First-principles data

At the HSE06 level, CrIn (space group Fd-3m) shows a volume of 19.9 Å³ per atom.
At the LDA level, Ni₂Co₇ (space group P3̄1m) shows a density of states within about 0.2 eV of the Fermi level of 1.106 states/eV per atom, a spin polarisation near the Fermi level of -68.87 % and a largest spin moment on one atom of 1.625 μB.
According to HSE06, Zr2Ti2Si3GeTe4 (space group C2) (remark: doubtful: it includes the strain energy of another functional's geometry) has a formation energy of -0.78 eV per atom.
According to PBEsol, Sn₇Si₂C₃ (space group P3m1) has a volume of 20.2 Å³ per atom.
According to MACE-MPA-0 (machine-learned potential), SnCo₂Ni₅ (space group I4/mmm) has a volume of 12.0 Å³ per atom.
At the PBEsol level, Cu₃Ca₃As₂Sb (space group P6̄2m) shows a lowest optical phonon at the zone centre (negative if imaginary) of 73.23 cm⁻¹.
At the r2SCAN+rVV10 level, BiInCsH (space group P3m1) shows a calculated band gap of 0.25 eV.
At the HSE06 level, Bi₄Cd₅Sr (space group P3̄m1) (uniaxial [112̄0] strain of -0.5%) shows a calculated band gap of 0.00 eV.
At the rigid-ion Morse (force field) level, MnAl2TiO6 (space group R3) (+1% biaxial strain in the (0001) plane) (remark: not the ground state) shows a volume of 9.8 Å³ per atom.
At the SCAN+rVV10 level, Bi₃SbTe₆ (space group R3m) (remark: doubtful: it includes the strain energy of another functional's geometry) shows a formation energy of -0.14 eV per atom.
When MoGe2 (phase not stated) is measured, the band gap is 0 eV (metallic, no gap). At the PBEsol+DMFT level, orthorhombic MoGe₂ shows a calculated band gap of 0.00 eV.
According to LDA, NbTiN (space group P4/nmm) has a density of states within about 0.2 eV of the Fermi level of 0.540 states/eV per atom.
As measured, unstrained Li3N (P6/mmm) has a static permittivity of 10.5 (in the basal plane, infrared reflectivity). At the r2SCAN level, alpha-Li₃N ((0001) plane strained biaxially by +2%) shows a static dielectric constant of 10.5.
According to BEEF-vdW, MgZnSe2 (space group P4/mmm) has a lowest optical phonon at the zone centre (negative if imaginary) of -30.31 cm⁻¹.
According to vdW-DF2, ZnNiMn₂C (space group P4/mmm) has a volume of 12.0 Å³ per atom.
At the r2SCAN level, Al₂LuYO₆ (space group P3̄m1) shows an onset of strong absorption (10 per μm) of 5.814 eV, a reflectance at 589 nm of 9.857 %, a refractive index at 589 nm of 1.915, an extinction coefficient at 589 nm of 0.000, a refractive index at 193 nm of 2.417 and an extinction coefficient at 193 nm of 0.351.
According to optB88-vdW, Hf₄CN₃ (space group C2/c) (shear strain of +3% between the [010] and [100] directions) has a density of states within about 0.4 eV of the Fermi level of 0.265 states/eV per atom.
According to HSEsol, Rh₂Al₂WNb (space group Imm2) has a volume of 14.4 Å³ per atom.
According to HSE06, wolframite-type GaTaO4 (space group P2/c) (+1% biaxial strain in the (001) plane) has a calculated smallest direct gap of 5.404 eV, an energy relative to the unstrained cell of 2.429 meV/atom and a mean in-plane stress, positive in tension of 3.609 GPa.
According to SevenNet-0 (machine-learned potential), Au₂SO₃ (space group P2₁/c) (remark: doubtful: it relaxed to a cell whose proportions differ from the given one's by over 8%) has a shear modulus (Hill average) of 6.49 GPa, a Young's modulus (Hill average) of 15.74 GPa, a Poisson's ratio (Hill average) of 0.213, a longitudinal speed of sound in a polycrystal of 1.634 km/s, a transverse speed of sound in a polycrystal of 0.987 km/s and an elastic Debye temperature of 120.3 K.
According to vdW-DF-C09, Al₂In₄P₅As (space group P3m1) (+1.6% (0001) biaxial strain, out-of-plane dimension fixed) has a calculated smallest direct gap of 0.779 eV.
At the PET-OMAD-S (machine-learned potential) level, AlGa3PAs2Sb (space group P1) shows a volume of 23.4 Å³ per atom.
According to r2SCAN, Ga₂Cu₃Sb (space group P4/mmm) has a density of states within about 0.2 eV of the Fermi level of 0.378 states/eV per atom.
According to PBEsol, fcc W (remark: doubtful: the cell is unstable against strain in DFT) has an elastic constant C11 of 74.63 GPa, an elastic constant C12 of 424.9 GPa and an elastic constant C44 of -138.2 GPa.